Calculated properties

scandium manganese sulfide (Sc2MnS4) (space group I41/amd, tetragonal) by DFT-PBEsol (remark: not the ground state) => largest spin moment on one atom 4.098 μB [measured: Sc2MnS4 (cubic spinel, Fd-3m): ordered moment = 5.27 μB (single crystal, for Mn, 1.38 K, single-crystal neutron diffraction refinement)]